Calculated properties

ordered Si0.5Ge0.5 (R-3m), +3% strain along the [11-20] axis, no transverse cell relaxation
functional: DFT-PBE
remark: without LO-TO splitting
highest zone-center phonon: 454 cm⁻¹
experiment: Si0.5Ge0.5 (diamond-type random alloy, Fd-3m): highest zone-centre phonon = 490 cm⁻¹ (film, 300 K, Raman scattering)

hexagonal molybdenum phosphide, -0.8% uniaxial deformation along [0001]
functional: DFT-PBEsol
remark: without LO-TO splitting
highest zone-center phonon: 415 cm⁻¹
experiment: unstrained MoP (P-6m2): highest zone-centre phonon = 409 cm⁻¹ (single crystal, Raman at room temperature)

TaCrH (tantalum chromium hydride) (Amm2)
functional: MACE-MPA-0 (machine-learned potential)
remark: without LO-TO splitting
highest zone-center phonon: 1399 cm⁻¹

GeSi3 (P-4m2)
functional: DFT-PBEsol
remark: without LO-TO splitting
highest zone-center phonon: 486 cm⁻¹
experiment: Si0.75Ge0.25 (diamond-type random alloy, Fd-3m): highest zone-centre phonon = 502 cm⁻¹ (film, 300 K, Raman scattering)

Fe-Co-Ni compound FeCoNi2 (Cmmm)
functional: EAM (force field)
remark: without LO-TO splitting
highest zone-center phonon: 313 cm⁻¹

TaTiN2 (tantalum titanium nitride) (P4/mmm), (001) biaxial strain, ε = +0.8%
functional: CHGNet 0.3.0 (machine-learned potential)
remark: without LO-TO splitting
highest zone-center phonon: 306 cm⁻¹

Ag-Ru compound AgRu (P-6m2)
functional: DFT-r2SCAN
remark: without LO-TO splitting
highest zone-center phonon: 206 cm⁻¹

In2GaAlO6 (indium gallium aluminum oxide) (P-6m2)
functional: WC
remark: without LO-TO splitting
highest zone-center phonon: 725 cm⁻¹

ordered Hg0.5Zn0.5Te (P3m1)
functional: DFT (LDA)
remark: without LO-TO splitting
highest zone-center phonon: 181 cm⁻¹

B2 IrAl (Pm-3m)
functional: r²SCAN+rVV10
remark: without LO-TO splitting
highest zone-center phonon: 300 cm⁻¹

GaAlPAs (R3m), -0.5% biaxial strain in the (11-20) plane
functional: DFT-PBEsol
remark: without LO-TO splitting
highest zone-center phonon: 424 cm⁻¹

CdCl2 (cadmium chloride) (R-3m), +1.5% uniaxial deformation along [1-100]
functional: PBE+D3(BJ)
remark: without LO-TO splitting
highest zone-center phonon: 223 cm⁻¹

InAlSb2 (P-4m2), at 2 GPa
functional: DFT (LDA)
remark: without LO-TO splitting
highest zone-center phonon: 325 cm⁻¹

TaB (tantalum monoboride) (Fm-3m), cell parameters taken from TaC
functional: DFT-PBE
remark: without LO-TO splitting
highest zone-center phonon: 655 cm⁻¹

CsCl-type AlRu, -2% uniaxial deformation along [111]
functional: DFT (LDA)
remark: without LO-TO splitting
highest zone-center phonon: 352 cm⁻¹

Hf2TiNiSi8 (hafnium titanium nickel silicide) (Pm)
functional: PET-OMat-S (machine-learned potential)
remark: without LO-TO splitting
highest zone-center phonon: 431 cm⁻¹

Cu2Se (R-3m), on the lattice of Cu2S
functional: DFT-PBEsol
remark: without LO-TO splitting
highest zone-center phonon: 325 cm⁻¹

cinnabar-type mercury telluride, cell parameters taken from CdTe
functional: PET-MAD-S 1.6 (machine-learned potential)
remark: without LO-TO splitting
highest zone-center phonon: 179 cm⁻¹
experiment: HgTe (zinc blende, F-43m): highest zone-centre phonon = 116 cm⁻¹ (film, 1.5 K, resonant Raman scattering)

ordered ZnSe0.2Te0.8 (R3m)
functional: MACE-MPA-0 (machine-learned potential)
remark: without LO-TO splitting
highest zone-center phonon: 203 cm⁻¹

ordered Sn0.25Ge0.75 (P3m1), shear strain of +4.5% between the [1-100] and [11-20] directions
functional: PET-MAD-S 1.6 (machine-learned potential)
remark: without LO-TO splitting
highest zone-center phonon: 273 cm⁻¹

NbW3Se8 (niobium tungsten selenide) (P-6m2)
functional: GFN1-xTB (tight binding)
remark: without LO-TO splitting
highest zone-center phonon: 309 cm⁻¹

K3TaO8 (I-42m)
functional: DFT-PBEsol
remark: without LO-TO splitting
highest zone-center phonon: 903 cm⁻¹
experiment: highest zone-centre phonon = 833 cm⁻¹ (powder, room-temperature Raman)

BiSbSe2Te, sheet
functional: MACE-MPA-0 (machine-learned potential)
remark: without LO-TO splitting
highest zone-center phonon: 195 cm⁻¹

cotunnite hafnium oxide (Pnma), (010) biaxial strain, ε = +2%
functional: DFT-PBE
remark: without LO-TO splitting
highest zone-center phonon: 659 cm⁻¹
experiment: unstrained HfO2 (P21/c): highest zone-centre phonon = 773 cm⁻¹ (Raman scattering)

hexagonal diamond Si (P63/mmc), -0.75% biaxial strain in the (0001) plane
functional: DFT-PBEsol
remark: without LO-TO splitting
highest zone-center phonon: 510 cm⁻¹
experiment: unstrained Si (4-layer polytype, P63/mmc): highest zone-centre phonon = 516 cm⁻¹ (powder, Raman at room temperature)

IrNiGeSi (P4mm)
functional: DFT-PBEsol
remark: without LO-TO splitting
highest zone-center phonon: 328 cm⁻¹

MgAgAs-type LuAuSn, at a pressure of 2 GPa
functional: DFT-PBEsol
remark: without LO-TO splitting
highest zone-center phonon: 158 cm⁻¹

InTe (indium monotelluride) (P-6m2)
functional: PBE+D3(BJ)
remark: without LO-TO splitting
highest zone-center phonon: 204 cm⁻¹

In4TeSe2S (Cm)
functional: MACE-MPA-0 (machine-learned potential)
remark: without LO-TO splitting
highest zone-center phonon: 285 cm⁻¹

MgCdHgSe3 (magnesium cadmium mercury selenide) (P3m1)
functional: DFT-PBEsol
remark: without LO-TO splitting
highest zone-center phonon: 282 cm⁻¹

Mg2SnSiN4 (I-4), +1.5% uniaxial deformation along [100]
functional: DFT (LDA)
remark: without LO-TO splitting
highest zone-center phonon: 779 cm⁻¹

AlNbO4 (aluminum niobate) (Pnc2), (100) biaxial strain, ε = -0.75%
functional: DFT-PBEsol
remark: without LO-TO splitting
highest zone-center phonon: 877 cm⁻¹